formula & symmetry & system & functional & remark & result & observed \\
\hline
trigonal MgZn$_2$O$_3$ & P-3m1 & - & DFT-HSE06 & - & theoretical bandgap energy 3.60 eV & MgZn2O3 (alloy, P63mc): band gap 3.99 eV (film, optical transmission) \\
trigonal RbLiPdF$_6$ & P312 & - & mBEEF & - & volume 16.2 Å^3/atom & - \\
tetragonal NaBaTa$_2$O$_6$ & P4/mmm & - & SevenNet-0 (machine-learned potential) & - & lowest ω$_{opt}$(Γ) (< 0 if imaginary) 87.97 cm⁻¹ & - \\
tetragonal TlK$_4$CuO$_2$S & P4/mmm & - & MACE-MPA-0 (machine-learned potential) & - & B$_0$ 24 GPa & - \\
cubic MnFe$_7$ & Fm-3m & - & MACE-MPA-0 (machine-learned potential) & - & volume 10.8 Å^3/atom & - \\
monoclinic Ag$_2$Al$_2$Se$_3$Te & C2 & biaxially strained by -1% in the (001) plane & MN15 & - & theoretical bandgap energy 3.52 eV & - \\
tetragonal Ti$_3$Fe$_2$Pd & P4/mmm & - & GAM & - & theoretical bandgap energy 0.00 eV & - \\
rhombohedral Al$_5$P$_2$AsSb$_2$ & R3m & biaxially strained by -1% in the (0001) plane & DFT-PBEsol & - & lowest ω$_{opt}$(Γ) (< 0 if imaginary) 38.41 cm⁻¹ & - \\
trigonal ordered HgSe$_{0.5}$Te$_{0.5}$ & P3m1 & +0.75% [1-100] uniaxial strain & PET-OMAD-S (machine-learned potential) & - & volume 31.8 Å^3/atom & - \\
monoclinic B$_5$P$_2$AsBi$_2$ & C2 & at 10 GPa & PET-OMat-S (machine-learned potential) & - & volume 14.2 Å^3/atom & - \\
Ti2Rh & I4/mmm & +1% biaxial strain in the (100) plane, other dimensions held & DFT-r2SCAN & without LO-TO splitting & highest phonon wavenumber at q = 0 (without LO–TO splitting) 341 cm⁻¹ & - \\
trigonal SnSi$_5$ & P3m1 & - & PBEsol on HSE06 bands with spin–orbit coupling & doubtful & μ$_h$,ab (300 K) 2643 cm²/(V s); hole mobility along the c axis at room temperature 426.0 cm²/(V s); ⟨μ$_h$⟩ in the strained plane (300 K) 2643 cm²/(V s); μ$_h$ (300 K, perpendicular to the strained plane) 426.0 cm²/(V s) & - \\
monoclinic KTl$_2$TaO$_4$ & Cm & - & DFT-PBEsol & - & formation energy -1.84 eV per atom & - \\
monoclinic AlIn$_3$NP$_2$As & Pm & - & DFT-r2SCAN & - & density 4.993 g/cm³; mean nearest-neighbour (NN) spacing 2.328 Å; length of lattice vector a 6.488 Å; b 3.851 Å; cell length c 6.956 Å; conventional unit cell angle β 91.58 degrees & - \\
M'-YTaO4 & P2/c & - & DD-PBE0 & - & theoretical smallest valence-to-conduction band gap at the same k-point 6.673 eV & YTaO4 (C2/c): band gap 5.0 eV (transmittance) \\
BaLa2Ir & R3m & - & vdW-DF-cx & - & density of electronic states g(E) within roughly 0.2 eV on either side of the Fermi level 0.987 states/eV per atom; average Fermi velocity 2.908 10⁵ m/s & - \\